Calculated properties

Task: estimate the r2SCAN meta-GGA result for Cu4SnY (space group No. 216).
Answer: formation energy -0.20 eV/atom

Q: What does r2SCAN+U give for Co4F10Mg (space group No. 5)?
A: The density is 4.38 g/cm³ and the energy above competing phases is 27 meV/atom.

Q: What does r2SCAN meta-GGA give for NbCoNi (space group Imma)?
A: The largest atomic moment is 1.60 μB, the magnetisation is 0.71 T, the size of the spin polarisation at Fermi level is 16 % and the lead of parallel spins over the best other order is 11 meV per magnetic atom.

Q: What does r2SCAN meta-GGA give for Ag7ZrF15 (space group Cm)?
A: The calculated band gap is 0.00 eV.

Task: estimate the r2SCAN+D4 result for YBiS3 (space group Pnma).
Answer: volume 23.2 Å³/atom

Q: What does r2SCAN+rVV10 give for ullmannite-type IrSbSe?
A: The density is 10.92 g/cm³, the energy above competing phases is -128 meV/atom and the cohesive energy is 4.92 eV/atom.
Experiment gives it a density of 11.04 g/cm³ (pyrite type, 298 K, ordered, X-ray density).

Q: What does r2SCAN meta-GGA give for Ga6LiTb (space group No. 225)?
A: The formation energy is -0.31 eV/atom.

Q: What does r2SCAN meta-GGA give for Al8La3Sr (space group No. 156)?
A: The density is 4.39 g/cm³, the energy above competing phases is 33 meV/atom, the cohesive energy is 3.97 eV/atom and the states at Fermi level is 0.57 per eV per atom.

Task: estimate the r2SCAN+rVV10 result for SmZn5 (space group No. 191).
Answer: formation energy -0.36 eV/atom

Q: What does r2SCAN meta-GGA give for Bi2CrCsSb (space group No. 6)?
A: The largest atomic moment is 3.21 μB, the magnetisation is 0.00 T and the size of the spin polarisation at Fermi level is 0.0 %.

Task: estimate the r2SCAN+rVV10 result for AgCu2LiO4 (space group No. 12).
Answer: shear modulus 31.8 GPa and Young's modulus 85 GPa

Task: estimate the r2SCANh result for LuInTeO6 (space group P321).
Answer: calculated band gap 4.32 eV

Task: estimate the r2SCAN+rVV10 result for Cs2IBr5 (space group P21/m).
Answer: volume 38.8 Å³/atom

Q: What does r2SCAN meta-GGA give for Be3Ni2Ti (space group No. 191) (spin-paired calculation)?
A: The formation energy is -0.41 eV/atom.

Task: estimate the r2SCAN+U result for BaFe2O8P2 (space group No. 148).
Answer: largest atomic moment 3.48 μB, magnetisation 0.00 T and lead of parallel spins over the best other order -400 meV per magnetic atom
In the lab, it shows an ordered moment of 5 μB (for Fe, powder neutron diffraction).

Q: What does r2SCAN+rVV10 give for Rb3AlC8Cl6 (space group P1)?
A: The volume is 21.5 Å³/atom.